Q: What does N12-SX give for BaZrGeO$_{5}$ in C2/c, monoclinic?
A: The optical absorption threshold at 10 per micron is 6.570 eV, the reflectance at 589 nm is 9.046 %, the refractive index at 589 nm is 1.860, the imaginary refractive index (589 nm) is 0.000, the refractive index at 193 nm is 2.445 and the imaginary refractive index (193 nm) is 0.099.

Q: What does r2SCANh give for ZnSb$_{2}$SeSCl$_{2}$ in Cm, monoclinic?
A: The optical absorption threshold at 10 per micron is 2.823 eV, the reflectance at 589 nm is 28.68 %, the refractive index at 589 nm is 3.306, the imaginary refractive index (589 nm) is 0.020, the refractive index at 193 nm is 1.732 and the imaginary refractive index (193 nm) is 2.120.

Task: estimate the OFR2 result for Ruddlesden-Popper Ba$_{2}$ZrO$_{4}$ (+1% uniaxial strain along [001]).
Answer: optical absorption threshold at 10 per micron 4.235 eV, reflectance at 589 nm 14.45 %, refractive index at 589 nm 2.226, imaginary refractive index (589 nm) 0.000, refractive index at 193 nm 2.170 and imaginary refractive index (193 nm) 1.116

Task: estimate the HSE06 hybrid DFT result for In$_{4}$GaB$_{2}$P$_{7}$ in Imm2, orthorhombic (+1% biaxial strain in the (010) plane).
Answer: optical absorption threshold at 10 per micron 2.714 eV, reflectance at 589 nm 31.22 %, refractive index at 589 nm 3.528, imaginary refractive index (589 nm) 0.129, refractive index at 193 nm 1.856 and imaginary refractive index (193 nm) 2.931

Task: estimate the HSEsol result for AgAlSe$_{2}$ in P$\bar{4}$m2, tetragonal (+1.5% biaxial strain in the (001) plane).
Answer: optical absorption threshold at 10 per micron 3.477 eV, reflectance at 589 nm 19.90 %, refractive index at 589 nm 2.606, imaginary refractive index (589 nm) 0.099, refractive index at 193 nm 2.507 and imaginary refractive index (193 nm) 1.615
In the lab, unstrained AgAlSe2 (chalcopyrite, I-42d) shows a refractive index of 2.47.

Q: What does HSE06 hybrid DFT give for Sn$_{2}$BiGaSe$_{2}$S$_{3}$ in Cm, monoclinic (on the lattice of Sn2BiSbSe2S3)?
A: The optical absorption threshold at 10 per micron is 1.876 eV, the reflectance at 589 nm is 45.26 %, the refractive index at 589 nm is 4.972, the imaginary refractive index (589 nm) is 0.819, the refractive index at 193 nm is 1.334 and the imaginary refractive index (193 nm) is 2.029.

Q: What does DFT (PBEsol) give for Cu2 Ge1 S4 Zn1 in Ama2, #40 ((001) biaxial strain, ε = -1%)?
A: The optical absorption threshold at 10 per micron is 1.351 eV, the reflectance at 589 nm is 28.82 %, the refractive index at 589 nm is 3.062, the imaginary refractive index (589 nm) is 0.842, the refractive index at 193 nm is 2.298 and the imaginary refractive index (193 nm) is 2.112.
In experiments on unstrained Cu2 Ge1 S4 Zn1 (I-4), the refractive index is 2.65 (at 886 nm, variable-angle spectroscopic ellipsometry).

Q: What does SCAN give for Tl$_{4}$CdHgSi$_{2}$Se$_{8}$ in P$\bar{4}$2m, tetragonal?
A: The optical absorption threshold at 10 per micron is 2.128 eV, the reflectance at 589 nm is 32.44 %, the refractive index at 589 nm is 3.591, the refractive index at 193 nm is 1.672 and the imaginary refractive index (193 nm) is 1.946.

Task: estimate the SOGGA11-X result for ScIn$_{6}$GaN$_{8}$ in P3m1, trigonal.
Answer: optical absorption threshold at 10 per micron 3.264 eV, reflectance at 589 nm 15.87 %, refractive index at 589 nm 2.324, imaginary refractive index (589 nm) 0.000, refractive index at 193 nm 2.716 and imaginary refractive index (193 nm) 0.594

Task: estimate the HSE06 hybrid DFT result for CsMg3ZnPAs2 in Pmm2 (-1.5% biaxial strain in the (010) plane, other dimensions held).
Answer: optical absorption threshold at 10 per micron 3.005 eV, reflectance at 589 nm 25.54 %, refractive index at 589 nm 3.040, imaginary refractive index (589 nm) 0.090, refractive index at 193 nm 1.349 and imaginary refractive index (193 nm) 2.225

Task: estimate the r2SCAN meta-GGA result for Al3GaNPAs2 in Cm.
Answer: optical absorption threshold at 10 per micron 2.751 eV, reflectance at 589 nm 28.47 %, refractive index at 589 nm 3.284, imaginary refractive index (589 nm) 0.103, refractive index at 193 nm 1.988 and imaginary refractive index (193 nm) 2.486

Task: estimate the HSE06 hybrid DFT result for Pb$_{2}$SnTiO$_{6}$ in P4/mmm, tetragonal.
Answer: optical absorption threshold at 10 per micron 4.335 eV, reflectance at 589 nm 18.23 %, refractive index at 589 nm 2.490, imaginary refractive index (589 nm) 0.000, refractive index at 193 nm 2.496 and imaginary refractive index (193 nm) 1.856